* CsScBr2Cl (space group #123), (110) in-plane biaxial strain of +0.75%: PBEsol cell volume per atom 29.3 Å3/atom
* Li4CuCoO4 (space group #10): MACE-MPA-0 (machine-learned potential) cell volume per atom 9.7 Å3/atom
* Pb2HfTiO6 (space group #225): PBEsol cell volume per atom 13.0 Å3/atom
* BaZrNi10 (space group #191), (0001) in-plane biaxial strain of +1%: CHGNet 0.3.0 (machine-learned potential) cell volume per atom 14.1 Å3/atom
* PbZnSSe (space group #160): PET-OMAD-S (machine-learned potential) cell volume per atom 27.0 Å3/atom
* cubic KMnF3, ferromagnetic (001) sheets with alternating magnetization: PBEsol cell volume per atom 14.5 Å3/atom; vs experiment: KMnF3 (Pm-3m): volume = 14.70 Å³/atom (298 K, diffraction)
* Nb2AlC MAX phase (space group P63/mmc): PBEsol cell volume per atom 14.3 Å3/atom
* cubic CsGeI3: PBEsol (remark: doubtful: differences from other cells or methods may come from unequal k-meshes, smearings or other settings) cell volume per atom 40.4 Å3/atom; vs experiment: CsGeI3 (R3m): volume = 42.79 Å³/atom (293 K, diffraction)
* Mg2Br3I (space group #156), 3 GPa: vdW-DF-cx cell volume per atom 26.0 Å3/atom
* Pb5C3Ge2 (space group #156), 1 GPa: PET-MAD-S 1.6 (machine-learned potential) cell volume per atom 23.2 Å3/atom
* ZnCdS2 (space group #123): PBEsol cell volume per atom 18.0 Å3/atom
* D022 TiAl3 (space group #139): PBE cell volume per atom 15.9 Å3/atom
* LiLaAg2 (space group #123), +0.8% uniaxial deformation along [110]: rSCAN cell volume per atom 23.4 Å3/atom
* Rb4Au7Sn2 (space group #166), -0.75% uniaxial deformation along [0001]: r2SCAN cell volume per atom 30.4 Å3/atom; vs experiment: unstrained Rb4Au7Sn2 (R-3m): volume = 29.88 Å³/atom (diffraction)
* MoTe4Br (space group #2): r2SCAN+rVV10 cell volume per atom 30.7 Å3/atom
* MoAg (space group #65): r2SCAN cell volume per atom 16.2 Å3/atom
* CaCuOS (space group Pmmm): MACE-MPA-0 (machine-learned potential) cell volume per atom 16.7 Å3/atom
* WNbO4 (space group #65), (001) in-plane biaxial strain of +4.5%: PET-MAD-S 1.6 (machine-learned potential) cell volume per atom 12.1 Å3/atom
* Li2HgBi (space group F-43m): r2SCAN cell volume per atom 22.9 Å3/atom
* hcp Pd, 4.5 GPa: GFN1-xTB (tight binding) cell volume per atom 15.4 Å3/atom; vs experiment: Pd (Fm-3m) at ambient pressure: volume = 14.75 Å³/atom (diffraction)
* InAlO3 (space group #12): MACE-MPA-0+D3(BJ) (machine-learned potential) cell volume per atom 11.0 Å3/atom
* Mo2BC (space group I-4m2), -1% biaxial strain in the (001) plane: PBEsol cell volume per atom 9.8 Å3/atom
* cubic BaTiO3 (space group Pm-3m), +2% uniaxial strain along [001]: LDA cell volume per atom 12.5 Å3/atom; vs experiment: unstrained BaTiO3 (Pm-3m): volume = 13.61 Å³/atom (diffraction)
* In3GaSe4 (space group #121), (001) in-plane biaxial strain of +0.5%: LDA cell volume per atom 24.7 Å3/atom
* NiAl3 (space group #166), (0001) in-plane biaxial strain of +0.75%: PBEsol cell volume per atom 14.3 Å3/atom
* diamond cubic Si (space group #227): PBE cell volume per atom 20.4 Å3/atom; vs experiment: volume = 20.02 Å³/atom (diffraction)
* WGe (space group #51): PBEsol cell volume per atom 14.9 Å3/atom
* Cd2Hg2S2TeSe (space group #6), +2.4% uniaxial deformation along [001]: PBE cell volume per atom 30.1 Å3/atom
* LiSb2GaSe5 (space group P3m1): PBE+D3(BJ) cell volume per atom 22.8 Å3/atom
* GdRu2Si2 (space group #139): PET-OMat-S (machine-learned potential) cell volume per atom 17.0 Å3/atom
* CaZnBiF (space group #187), 6 GPa: PBEsol cell volume per atom 26.7 Å3/atom
* SrAg2 (space group Imma), +3% biaxial strain in the (001) plane: SevenNet-l3i5 (machine-learned potential) cell volume per atom 27.3 Å3/atom; vs experiment: unstrained SrAg2 (Imma): volume = 25.57 Å³/atom (diffraction)